Simulation summary

[rVV10] WMo₃S₈ (space group P6̄m2), Br_{S} defect (site 4 of 4), 1 of 24 replaced: cell parameter a = 3.216 Å, cell length c = 25.00 Å, ⟨d⟩ from the doped site to its 3 NNs = 2.700 Å, ΔV_atom/V_atom = 0.576 %
[DFT-PBEsol] MoN (space group P6₃/mmc): cell parameter a = 2.832 Å, cell length c = 11.30 Å
[DFT-PBEsol] Cu (space group Fm-3m): cell parameter a = 3.577 Å, mass per unit volume = 9.219 g/cm3, average nearest-neighbor distance = 2.530 Å, shortest interatomic distance = 2.530 Å; vs experiment: a = 3.615 Å (diffraction), density 8.9 g/cm³ (fcc, 298 K)
[DFT-PBEsol] Th₂Ag, (101)-cut slab, approximately 9 Å thick: cell parameter a = 6.022 Å, lattice constant b = 6.022 Å, average nearest-neighbor distance = 3.038 Å, z_max − z_min of the atomic positions = 7.191 Å
[PBE+D3(BJ)] NbSn₃S₆Se₂ (space group P3̄m1), Br_{Se} defect, 1 of 6 replaced: cell parameter a = 3.631 Å, cell length c = 23.50 Å, ⟨d⟩ from the doped site to its 3 NNs = 2.868 Å, ΔV_atom/V_atom = 0.758 %
[PBE+D3(BJ)] SnSb2Se2Te2 (space group R3m): cell parameter a = 4.202 Å, cell length c = 39.63 Å, mass per unit volume = 6.375 g/cm3, average nearest-neighbor distance = 2.935 Å, average spacing between adjacent layers = 13.21 Å
[DFT-PBEsol] MgCdZnS₃ (space group P3m1), Br_{S} defect (next to 3 Cd and 3 Zn), 1 of 12 replaced: cell parameter a = 3.707 Å, cell length c = 9.078 Å, ⟨d⟩ from the doped site to its 6 NNs = 2.769 Å, ΔV_atom/V_atom = 2.352 %
[DFT-PBEsol] Heusler LiAg₂Sn: cell parameter a = 6.548 Å; vs experiment: a = 6.592 Å (X-ray diffraction)
[DFT (LDA)] InGaAsSb (space group R3m), Ge_{Ga} defect, 1 of 7 replaced: cell parameter a = 4.292 Å, cell length c = 21.02 Å, ⟨d⟩ from the doped site to its 4 NNs = 2.628 Å, ΔV_atom/V_atom = 0.855 %
[DFT-PBEsol] ZrN (space group Immm), Hf_{Zr} defect, 6.25% Hf doping, +3% biaxial strain in the (110) plane: cell parameter a = 3.152 Å, lattice constant b = 3.315 Å, cell length c = 4.689 Å, ⟨d⟩ from the doped site to its 6 NNs = 2.273 Å, ΔV_atom/V_atom = -0.052 %
[DFT-r2SCAN] RbWN₂F (space group P4/mmm): cell parameter a = 3.959 Å, cell length c = 4.382 Å
[DFT-PBE] cuprite Cu₂O, F_{O} defect, 1 of 8 replaced: cell parameter a = 4.339 Å, ⟨d⟩ from the doped site to its 4 NNs = 2.034 Å, ΔV_atom/V_atom = 2.878 %
[DFT-PBEsol] R8 Ge, Sn_{Ge} defect (site 1 of 2), x_Sn = 3.12%: cell parameter a = 9.915 Å, cell length c = 5.881 Å, ⟨d⟩ from the doped site to its 4 NNs = 2.647 Å, ΔV_atom/V_atom = 1.378 %
[DFT-r2SCAN] Ti₅SiN₈ (space group I4̄), Ga_{Ti} defect (site 1 of 2), 1 of 10 replaced: cell parameter a = 6.996 Å, cell length c = 6.945 Å, ⟨d⟩ from the doped site to its 4 NNs = 1.922 Å, ΔV_atom/V_atom = -0.055 %
[DFT-PBEsol] CdHgTe₂ (space group P3m1): cell parameter a = 4.598 Å, cell length c = 7.537 Å
[DFT-PBEsol] rock-salt CaS (space group Fm-3m): cell parameter a = 5.631 Å, mass per unit volume = 2.683 g/cm3, average nearest-neighbor distance = 2.816 Å, average nearest-neighbor distance around S (CN = 6) = 2.816 Å; vs experiment: a = 5.683 Å (cubic), density 2.59 g/cm³ (cubic, 298 K)
[DFT-r2SCAN] Hf₂CN (space group P1̄), Ti_{Hf} defect (next to 2 C and 4 N), 1 of 16 replaced: cell parameter a = 3.236 Å, lattice constant b = 5.591 Å, cell length c = 5.600 Å, ⟨d⟩ from the doped site to its 6 NNs = 2.259 Å, ΔV_atom/V_atom = -0.940 %
[PBE+D3(BJ)] PtSTe (space group P3m1): cell parameter a = 3.835 Å, cell length c = 4.739 Å
[PBE+D3(BJ)] In₄Te₂SeS (space group P3m1), Bi_{Te} defect (site 2 of 2), 12.5% Bi doping, -3% biaxial strain in the (0001) plane: cell parameter a = 4.024 Å, cell length c = 17.42 Å, ⟨d⟩ from the doped site to its 3 NNs = 2.925 Å, ΔV_atom/V_atom = 0.703 %
[PBE+D3(BJ)] SnPtSSe₃ (space group P3m1): cell parameter a = 3.769 Å, cell length c = 10.64 Å
[DFT-PBE] AuSn₄, (001)-cut slab, approximately 10 Å thick: cell parameter a = 6.599 Å, lattice constant b = 11.95 Å, average nearest-neighbor distance = 2.822 Å, z_max − z_min of the atomic positions = 8.915 Å
[DFT-PBE] AlN (space group F-43m), Ge substituting for Al, 1 in 27: cell parameter a = 4.409 Å, ⟨d⟩ from the doped site to its 4 NNs = 1.903 Å, ΔV_atom/V_atom = 0.219 %
[DFT-r2SCAN] fluorite-type SrCl2 (space group Fm-3m), Se substituting for Cl, 12.5% Se: cell parameter a = 7.047 Å, ⟨d⟩ from the doped site to its 4 NNs = 3.111 Å, ΔV_atom/V_atom = 2.322 %
[DFT-PBE] IrRhAl₄ (space group I4/mmm), Li_{Rh} defect, 1 of 4 replaced: cell parameter a = 6.078 Å, cell length c = 5.597 Å, ⟨d⟩ from the doped site to its 10 NNs = 2.621 Å, ΔV_atom/V_atom = 0.228 %